Simulation summary

MgCd4O5 (I-4) (-0.75% uniaxial strain along [001]) was studied in HSE, where its mean atomic volume equals 15.3 Å³ per atom.

Within PBEsol+D3(BJ), monoclinic In2TeS4 (C2/m) (-0.75% biaxial strain in the (001) plane) (remark: doubtful: it relaxed to a cell whose proportions differ from the given one's by over 8%) is found to have a mean atomic volume of 23.1 Å³ per atom.

cubic Mo-Au compound MoAu2 (Fd-3m) was studied in MS2, where its mean atomic volume equals 17.3 Å³ per atom.

CsMg4PAs2 (P4/mmm) (at 1.5 GPa) was studied in HSE, where its mean atomic volume equals 25.2 Å³ per atom.

monoclinic Ba2Bi2O2Te3 (C2/m) was studied in GGA-PBEsol, where its mean atomic volume equals 29.3 Å³ per atom.

Within MS-B86bl, tetragonal Cr-Rh compound CrRh4 (I4/mmm) is found to have a mean atomic volume of 13.2 Å³ per atom.

Within GGA-PBEsol, MgTi5 (P-6m2) is found to have a mean atomic volume of 17.5 Å³ per atom.

Within r²SCAN, rhombohedral indium gallium zinc oxide InGaZnO4 (R3m) (-2% biaxial strain in the (0001) plane) is found to have a mean atomic volume of 11.5 Å³ per atom.

Within PET-OMAD-S (machine-learned potential), orthorhombic Pd-Al compound Pd5Al3 (Cmmm) is found to have a mean atomic volume of 14.1 Å³ per atom.

Within r²SCAN, monoclinic copper cadmium aluminum sulfide CuCdAlS3 (Cm) (+1% biaxial strain in the (001) plane) is found to have a mean atomic volume of 20.6 Å³ per atom.

Within SevenNet-l3i5 (machine-learned potential), K2H6GeO6 (R-3) is found to have a mean atomic volume of 10.2 Å³ per atom.

Within BEEF-vdW, CdMg7O8 (P3m1) is found to have a mean atomic volume of 12.8 Å³ per atom.

Within HSE, hexagonal zinc telluride ZnTe (P6422) is found to have a mean atomic volume of 26.1 Å³ per atom. As measured, ZnTe (F-43m) has a volume of 28.08 Å³/atom (diffraction).

rhombohedral lanthanum nickel silicide LaNi2Si (R-3m) was studied in PET-OMat-S (machine-learned potential), where its mean atomic volume equals 17.5 Å³ per atom. Experimentally, LaNi2Si (R-3m) has a volume of 17.63 Å³/atom (293 K, diffraction).

Within HSE, cubic magnesium mercury telluride Mg3HgTe4 (P-43m) is found to have a mean atomic volume of 34.1 Å³ per atom.

Within r²SCAN, tetragonal cadmium tin sulfide Cd4SnS5 (I4/mmm) is found to have a mean atomic volume of 21.1 Å³ per atom.

Within HSE, monoclinic tantalum tungsten nitride Ta5W3N8 (C2/m) is found to have a mean atomic volume of 10.3 Å³ per atom.

rhombohedral CsZn2BO3Cl2 (R32) (-1.5% biaxial strain in the (0001) plane) was studied in HSE, where its mean atomic volume equals 23.1 Å³ per atom.

Within DFT-LDA, tetragonal vanadium copper silicide V2CuSi (P4/mmm) is found to have a mean atomic volume of 11.9 Å³ per atom.

Within EAM (force field), tetragonal Ta-W-Ni compound Ta2WNi (P4/mmm) is found to have a mean atomic volume of 15.5 Å³ per atom.

Within vdW-DF-cx, rhombohedral Lu-Rh-Ni compound Lu2RhNi3 (R-3m) is found to have a mean atomic volume of 14.9 Å³ per atom.

Within r2SCAN-L, Au2Ag3 (I4/mmm) (at 3 GPa) is found to have a mean atomic volume of 17.5 Å³ per atom.

Within r²SCAN, tetragonal magnesium mercury zinc selenide Mg2HgZn2Se5 (I-4m2) is found to have a mean atomic volume of 25.4 Å³ per atom.

monoclinic SrGeV2O8 (C2/m) was studied in DFT-LDA, where its mean atomic volume equals 13.3 Å³ per atom.